* MgLi$_{2}$I$_{4}$ (Cmmm, no. 65): r²SCAN volume 30.8 Å³/atom
* alpha-tungsten monoboride (I4$_{1}$/amd, no. 141): r2SCAN+rVV10 volume 10.3 Å³/atom; vs experiment: volume = 10.27 Å³/atom (diffraction)
* strontium metaplumbate (SrPbO$_{3}$) (R$\bar{3}$c, no. 167): HISS volume 14.3 Å³/atom; vs experiment: SrPbO3 (Pnma): volume = 14.54 Å³/atom (diffraction)
* Y$_{2}$LaCaTe$_{4}$ (P2/m, no. 10): rev-vdW-DF2 volume 31.0 Å³/atom
* InFeSi$_{2}$ (Cmcm, no. 63): SevenNet-0 (machine-learned potential) (remark: doubtful: it relaxed to a cell whose proportions differ from the given one's by over 8%) volume 15.5 Å³/atom
* Sc2CuO4 (I4/mmm): MACE-MPA-0 (machine-learned potential) volume 10.9 Å³/atom
* Co$_{2}$Fe$_{3}$Mn$_{2}$ (Cm, no. 8): MACE-MPA-0 (machine-learned potential) volume 11.3 Å³/atom
* Pd$_{3}$YbB (Pm$\bar{3}$m, no. 221): PET-OMat-S (machine-learned potential) volume 15.7 Å³/atom; vs experiment: volume = 13.66 Å³/atom (diffraction)